DFT results

Within GFN1-xTB (tight binding), AlAs5B4 (Fmm2, No. 42) is found to have a calculated band gap of 0.0 eV.
Within LDA, a sheet of HfS2 is found to have a calculated band gap of 1.0 eV.
cubic Br6K2Sn (under biaxial strain of -1.6% in the (001) plane) was studied in PBE0@PBE, where its calculated band gap equals 2.9 eV.
H2O2Pt (P-3m1, No. 164) was studied in HSE06, where its calculated band gap equals 0.0 eV.
MoS4W (P-6m2, No. 187) was studied in GFN1-xTB (tight binding) (remark: doubtful: it relaxed to a cell whose proportions differ from the given one's by over 8%), where its calculated band gap equals 0.9 eV. Experiment gives MoS4W (alloy, P63/mmc) a band gap of 1.4 eV (photoluminescence at ambient conditions).
Within PBEsol, cubic Br3CsPb (Pm-3m, No. 221) (+1.5% [001]/[110] shear strain) is found to have a calculated band gap of 1.4 eV.
Within PBE+D3(BJ), Mo2SSe2Te (P3m1) (at 4 GPa) is found to have a calculated band gap of 0.2 eV.
C2CrTi (P4/mmm, No. 123) (cell parameters taken from TiNbC2) was studied in PBE, where its calculated band gap equals 0.0 eV.
AlBN2 (P3m1, No. 156) (uniaxial strain ∥ [11-20]: -2%) was studied in PBE, where its calculated band gap equals 4.0 eV.
Within PBE0, Pb2SeTe (R-3m) is found to have a calculated band gap of 1.4 eV. As measured, PbSe0.5Te0.5 (alloy, Fm-3m) has a band gap of 0.3 eV (300 K, optical gap).
Within LDA, Ge3Si (P-6m2, No. 187) (remark: doubtful: the gap is so narrow that the bands may be crossed or inverted) is found to have a calculated band gap of 0.0 eV.
rhombohedral AlBiO3 (under biaxial strain of -2.25% in the (0001) plane) was studied in HSE06@PBE, where its calculated band gap equals 4.0 eV.
Within GW (G₀W₀@PBEsol), HfO8Zr3 (P-4m2, No. 115) (+2.25% biaxial strain parallel to (100), zero out-of-plane strain) is found to have a calculated band gap of 5.7 eV.
Au5Pd3Sn8 (P-3m1, No. 164) was studied in PBE, where its calculated band gap equals 0.0 eV.
Ga2InP3 (Imm2, No. 44) (cell parameters taken from InGa2As3) was studied in PBEsol+D3(BJ), where its calculated band gap equals 0.6 eV.
Cu3Se4V (P-43m, No. 215) was studied in PBEsol, where its calculated band gap equals 0.8 eV.